Li16N8OTa2 (R-3) was studied in PBE, where its effective mass of electrons equals 0.80 m_0. GeSi4 (R3m) (+2% uniaxial strain along [0001]) was studied in GFN1-xTB (tight binding), where its effective mass of electrons equals 0.36 m_0. Within PBEsol, M'-YTaO4 (P2/c) (remark: doubtful: the result may have an error that comes from the set-up or the analysis) is found to have an effective mass of electrons of 1.71 m_0. Within GLLB-SC, AlGaIn2N4 (Cm) (+1.5% uniaxial strain along [100]) is found to have an effective mass of electrons of 0.13 m_0. 24R-CSi (+1% biaxial strain in the (0001) plane) was studied in mBJ, where its effective mass of electrons equals 0.48 m_0. Measurements on unstrained CSi (α, wurtzite, P63mc) find an electron mass of 0.6 m_e. AsBiLi2O6 (R3) was studied in PBEsol, where its effective mass of electrons equals 0.48 m_0. Within r2SCAN, B4 MgO (on the lattice of ZnO) is found to have an effective mass of electrons of 0.36 m_0. gamma-CuI (F-43m) (-2.25% biaxial strain in the (111) plane) was studied in r2SCAN, where its effective mass of electrons equals 0.18 m_0. Measurements on unstrained CuI (F-43m) find an electron mass of 0.3 m_e (quoted handbook value). A sheet of Mo2S3Se was studied in GFN1-xTB (tight binding), where its effective mass of electrons equals 0.55 m_0. GaN (P63/mmc) was studied in LDA, where its effective mass of electrons equals 0.21 m_0. Experiment gives GaN (P63mc) an electron mass of 0.2 m_e. Within PBEsol, BiIn3O6 (R3) is found to have an effective mass of electrons of 0.79 m_0. Cd2GeHfO6 (R3) was studied in LDA, where its effective mass of electrons equals 0.29 m_0. Within r2SCAN, CdZnSn2O6 (R3) (on the lattice of CdZnGe2O6) is found to have an effective mass of electrons of 0.26 m_0. Within r2SCAN, Se3W (P4/ncc) is found to have an effective mass of electrons of 0.72 m_0. Within PBE, GeHfO8Si2 (P3m1) is found to have an effective mass of electrons of 0.69 m_0. BaO6SrZr2 (Amm2) was studied in PBE (remark: doubtful: the result may have an error that comes from the set-up or the analysis), where its effective mass of electrons equals 0.53 m_0.